Computed values

formula  symmetry  case  observed  theory  remark  result
trigonal BeMgSbH  No. 156  -  -  WC  -  calculated energy gap 0.00 eV
β-WB  Cmcm  +0.5% uniaxial strain along [001]  unstrained WB (I41/amd): volume 10.27 Å³/atom (diffraction)  r2SCAN  -  volume 10.4 Å3/atom
tetragonal TaCo2Si2  No. 139  -  -  MS2  -  electronic density of states near the Fermi level (within about 0.2 eV) 0.402 states/eV per atom
trigonal AlB5N6  No. 156  biaxially strained by +2.25% in the (0001) plane  -  DD-RSH-CAM  -  calculated energy gap 6.06 eV
beta-GaSe  No. 194  +1.5% [1-100] uniaxial strain  unstrained GaSe (hexagonal layered (beta), P63/mmc): highest zone-centre phonon 306.4 cm⁻¹ (single crystal, Raman scattering)  PET-OMat-S+D3(BJ) (machine-learned potential)  without LO-TO splitting  top zone-centre optical mode 297 cm-1
tetragonal ordered Hf0.5Zr0.5TaV2Ge2  No. 107  -  -  HSE06  -  volume 15.7 Å3/atom
rhombohedral MgCN2  No. 166  biaxially strained by +1.5% in the (0001) plane  -  TASK  -  calculated energy gap 5.47 eV
tetragonal TaScO4  No. 119  -  -  PBEsol  -  vt (polycrystal) 3.007 km/s; θD from elastic constants 427.9 K